First-principles data

Al2TiIn3Sb6 (Pmm2); SevenNet-0 (machine-learned potential); frequency of the lowest Γ-point optical mode (negative values denote imaginary frequencies): 29.10 1/cm
Li2TaNbO6 (Amm2), +1% biaxial strain in the (001) plane; r²SCAN; frequency of the lowest Γ-point optical mode (negative values denote imaginary frequencies): 68.22 1/cm; average κL at 300 K: 4.685 W m⁻¹ K⁻¹; average lattice thermal conductivity of the isotopically pure crystal at 300 K: 4.725 W m⁻¹ K⁻¹
ordered CdS0.6Se0.4 (I-4m2); GGA-PBEsol; frequency of the lowest Γ-point optical mode (negative values denote imaginary frequencies): 35.48 1/cm
PdNb (Pmma); HSE06; frequency of the lowest Γ-point optical mode (negative values denote imaginary frequencies): 41.51 1/cm
GaCo2Ti (Fm-3m); r²SCAN; frequency of the lowest Γ-point optical mode (negative values denote imaginary frequencies): 227.7 1/cm
ordered Mg0.5Cd0.5SnSb2 (I-4); GGA-PBEsol; frequency of the lowest Γ-point optical mode (negative values denote imaginary frequencies): 33.31 1/cm
SnRuMg (Pmmm); LDA; frequency of the lowest Γ-point optical mode (negative values denote imaginary frequencies): 123.4 1/cm
Ti2W2GeSi (P4mm); MACE-MPA-0 (machine-learned potential); frequency of the lowest Γ-point optical mode (negative values denote imaginary frequencies): 120.7 1/cm
MnBaGe (P4/nmm), -3% (100) biaxial strain, out-of-plane dimension fixed; r²SCAN (remark: doubtful: this method may have relaxed the cell to another structure than the given one); frequency of the lowest Γ-point optical mode (negative values denote imaginary frequencies): 63.07 1/cm
HgP2 (P63/mmc), under an applied pressure of 8 GPa; HSE06+D3(BJ) (remark: doubtful: it relaxed to a cell whose proportions differ from the given one's by over 8%); frequency of the lowest Γ-point optical mode (negative values denote imaginary frequencies): 28.70 1/cm
Ni2SrB2N (I4/mmm); GGA-PBEsol; frequency of the lowest Γ-point optical mode (negative values denote imaginary frequencies): 164.6 1/cm; 300 K lattice-scattering resistivity in the basal plane: 31.26 micro-ohm cm; e-ph resistivity at 300 K (I ∥ c): 47.36 micro-ohm cm; total EPC strength λ: 0.854; average distance an electron travels between collisions at 300 K: 3.712 nm
ZrMo2N3 (P-6m2); PET-OMAD-S (machine-learned potential); frequency of the lowest Γ-point optical mode (negative values denote imaginary frequencies): 75.45 1/cm
Al4CO4 (Cmc21), under uniaxial strain of +1.5% in the [001] direction; CHGNet 0.3.0 (machine-learned potential); frequency of the lowest Γ-point optical mode (negative values denote imaginary frequencies): 111.1 1/cm
Bi2Au3KRb2 (R-3m), under an applied pressure of 2 GPa; HSE06; frequency of the lowest Γ-point optical mode (negative values denote imaginary frequencies): 31.97 1/cm
Ga2BaS2Se2 (Cccm); GGA-PBEsol; frequency of the lowest Γ-point optical mode (negative values denote imaginary frequencies): 35.27 1/cm; orientationally averaged electronic relative permittivity εr,∞: 5.759; average κL at 300 K: 2.567 W m⁻¹ K⁻¹; average lattice thermal conductivity of the isotopically pure crystal at 300 K: 2.604 W m⁻¹ K⁻¹; long-wavelength index of refraction (isotropic average): 2.400
BaSiN2 (I-42d), +0.8% equibiaxial strain in (110); PET-OMat-S (machine-learned potential); frequency of the lowest Γ-point optical mode (negative values denote imaginary frequencies): 89.85 1/cm
WVSe2Te2 (P3m1), at the lattice parameters of TaWSe2Te2; r2SCAN+rVV10; frequency of the lowest Γ-point optical mode (negative values denote imaginary frequencies): 19.53 1/cm
C2BrNO (P-1); SevenNet-0+D3(BJ) (machine-learned potential) (remark: doubtful: it relaxed to a cell whose proportions differ from the given one's by over 8%); frequency of the lowest Γ-point optical mode (negative values denote imaginary frequencies): 42.84 1/cm
β-Si3N4, under uniaxial strain of -0.75% in the [11-20] direction; r²SCAN; frequency of the lowest Γ-point optical mode (negative values denote imaginary frequencies): 182.3 1/cm; orientationally averaged electronic relative permittivity εr,∞: 4.001; long-wavelength index of refraction (isotropic average): 2.000; vs experiment: unstrained Si3N4 (P63/m): electronic permittivity 4; unstrained Si3N4 (β, P63/m): refractive index 2.04 (single crystal, at 589 nm, along c, immersion)
Ga4Al2PSb5 (P3m1); GGA-PBEsol; frequency of the lowest Γ-point optical mode (negative values denote imaginary frequencies): 30.24 1/cm
Pb5SnS4Se2 (P-3m1); r²SCAN; frequency of the lowest Γ-point optical mode (negative values denote imaginary frequencies): -49.40 1/cm
Pb5ZnS6 (P-3m1); GGA-PBEsol; frequency of the lowest Γ-point optical mode (negative values denote imaginary frequencies): 18.76 1/cm
spinel Mg2GeO4, under an applied pressure of 6 GPa; PET-OMat-S (machine-learned potential); frequency of the lowest Γ-point optical mode (negative values denote imaginary frequencies): 204.4 1/cm; average κL at 300 K: 39.51 W m⁻¹ K⁻¹; average lattice thermal conductivity of the isotopically pure crystal at 300 K: 41.69 W m⁻¹ K⁻¹
CaSbAsO6 (P312); r²SCAN; frequency of the lowest Γ-point optical mode (negative values denote imaginary frequencies): 161.1 1/cm; average κL at 300 K: 12.09 W m⁻¹ K⁻¹; 300 K lattice thermal conductivity (LTC) transverse to the c axis: 15.13 W m⁻¹ K⁻¹; lattice thermal conductivity parallel to c (300 K): 6.017 W m⁻¹ K⁻¹; average lattice thermal conductivity of the isotopically pure crystal at 300 K: 12.20 W m⁻¹ K⁻¹
Zn3STe2 (P63mc); Stillinger-Weber (force field); frequency of the lowest Γ-point optical mode (negative values denote imaginary frequencies): 33.35 1/cm
LuO2 (C2/m); r²SCAN; frequency of the lowest Γ-point optical mode (negative values denote imaginary frequencies): 103.8 1/cm; orientationally averaged electronic relative permittivity εr,∞: 3.973; long-wavelength index of refraction (isotropic average): 1.993
ordered ZnGe0.5Si0.5Sb0.5P1.5 (P1); PET-MAD-S 1.6 (machine-learned potential); frequency of the lowest Γ-point optical mode (negative values denote imaginary frequencies): 83.42 1/cm
InTlS (Cmcm), -0.8% equibiaxial strain in (001); PET-OMAD-S (machine-learned potential); frequency of the lowest Γ-point optical mode (negative values denote imaginary frequencies): 27.39 1/cm
Al2ZnCr (I-4m2), at the lattice parameters of WZnAl2; HISS; frequency of the lowest Γ-point optical mode (negative values denote imaginary frequencies): 168.7 1/cm
In2AlP2As (P3m1); PET-OMat-S (machine-learned potential); frequency of the lowest Γ-point optical mode (negative values denote imaginary frequencies): 48.83 1/cm
Al2Ga2N3P (Cmm2); r²SCAN; frequency of the lowest Γ-point optical mode (negative values denote imaginary frequencies): 156.4 1/cm
CuAuLaCa (Amm2), at the lattice parameters of CaLaPdCu; GGA-PBEsol; frequency of the lowest Γ-point optical mode (negative values denote imaginary frequencies): 80.38 1/cm